We ran DFT-PBEsol on Sr2CuZnO4 in P4/mmm and found that its volume per atom is 15.6 Å³/atom.
We ran revPBE0 on Li3RhO4 in Cmmm (-2% biaxial strain in the (010) plane) and found that its volume per atom is 8.8 Å³/atom.
Experiment gives TiTe2 (P-3m1) a volume of 26.76 Å³/atom (diffraction). When titanium(IV) telluride in Fdd2 is calculated with PET-OMat-S (machine-learned potential), the volume per atom is 29.7 Å³/atom.
When LiSrP in P63/mmc is calculated with DFT-HSE06, the volume per atom is 22.1 Å³/atom.
When ordered GaTe0.5S0.5 in P63mc (at 1 GPa) is calculated with PET-OMat-S+D3(BJ) (machine-learned potential), the volume per atom is 24.9 Å³/atom.
We ran AM05 on Nb3CrRu4 in Im-3m and found that its volume per atom is 14.8 Å³/atom.
We ran DFT-r2SCAN on L12 Mn3Ge (-1.2% uniaxial strain along [001]) and found that its volume per atom is 13.5 Å³/atom.
When Y2CuZnAs2O2 in P-4m2 (+1.6% biaxial strain in the (110) plane) is calculated with DFT-HSE06, the volume per atom is 17.3 Å³/atom.
When TaIr3 (Pm-3m) at ambient pressure is measured, the volume is 14.67 Å³/atom (diffraction). When Cu3Au-type TaIr3 (at 8 GPa) is calculated with DFT (LDA), the volume per atom is 14.1 Å³/atom.
We ran HISS+SOC on Ba4CaBi2O2 in P4/mmm and found that its volume per atom is 32.4 Å³/atom.
When Ag2SiS3 in Cc (-2% uniaxial strain along [010]) is calculated with MS0, the volume per atom is 21.2 Å³/atom.
When PtTe2 (P-3m1) is measured, the volume is 24.43 Å³/atom (diffraction). We ran rev-vdW-DF2 on platinum ditelluride in P-3m1 and found that its volume per atom is 26.3 Å³/atom.
When Ca3GaO in Pm-3m (+1.6% biaxial strain in the (001) plane) is calculated with TM (remark: doubtful: the k-mesh, or the interpolation on it, may be too coarse), the volume per atom is 22.2 Å³/atom.
Experiment gives ScAlO3 (Pnma) a volume of 9.30 Å³/atom (diffraction). We ran r²SCAN+D3(BJ)-ATM on scandium orthoaluminate in P21/m and found that its volume per atom is 11.8 Å³/atom.
When LiRbKSb in F-43m is calculated with DFT-PBEsol, the volume per atom is 35.7 Å³/atom.
When Ta2PtCu3 in R-3m is calculated with HSEsol, the volume per atom is 13.9 Å³/atom.
When In3Al2P2Sb3 in R3m (-1.5% biaxial strain in the (0001) plane) is calculated with PBEsol0, the volume per atom is 27.4 Å³/atom.
In experiments on SrCO3 (Pnma), the volume is 12.76 Å³/atom (diffraction). When SrCO3 in R3m is calculated with PBE0-1/3, the volume per atom is 13.0 Å³/atom.
When strontium aluminosilicate in P-3 is calculated with DFT-r2SCAN, the volume per atom is 13.7 Å³/atom.
When ordered CdSiP1.5As0.5 in C2 is calculated with DFT-r2SCAN, the volume per atom is 21.9 Å³/atom.
When NaBaAgSnTe3S in P1 is calculated with DFT-r2SCAN, the volume per atom is 33.0 Å³/atom.
We ran DFT-HSE06 on NaMgBiO4 in I-4 (at 20 GPa) and found that its volume per atom is 11.4 Å³/atom.
We ran OFR2 on CaMgZnAl in F-43m (at 3 GPa) and found that its volume per atom is 19.4 Å³/atom.
When Cs2BaPtO4 in I-4m2 is calculated with DFT-PBEsol, the volume per atom is 19.7 Å³/atom.
We ran SevenNet-0 (machine-learned potential) on CsAuMgTe2 in Cmme (+3% biaxial strain in the (010) plane) and found that its volume per atom is 40.0 Å³/atom.
When KLaO2 (R-3m) is measured, the volume is 18.49 Å³/atom (diffraction). We ran r²SCAN+D3(BJ)-ATM on KLaO2 in P63/mmc and found that its volume per atom is 18.5 Å³/atom.
We ran DFT-r2SCAN on BaNbNO2 in P4mm and found that its volume per atom is 14.6 Å³/atom.
We ran DFT-PBEsol on ReAlB4 in P6/mmm and found that its volume per atom is 8.5 Å³/atom.
We ran PET-OMat-S (machine-learned potential) on Y2NiZnSi2 in Pmm2 and found that its volume per atom is 19.0 Å³/atom.
Experiment gives unstrained Y6WO12 (R-3) a volume of 13.48 Å³/atom (diffraction). When Y6WO12 in R-3 (+3% biaxial strain in the (11-20) plane) is calculated with DFT-PBEsol, the volume per atom is 13.7 Å³/atom.
When ordered Ti0.5Zr0.5SnP in P4mm is calculated with DFT-HSE06, the volume per atom is 19.7 Å³/atom.
When ordered Zn0.5Hg0.5Se0.5Te0.5 in P3m1 (-3% biaxial strain in the (001) plane) is calculated with Stillinger-Weber (force field), the volume per atom is 27.0 Å³/atom.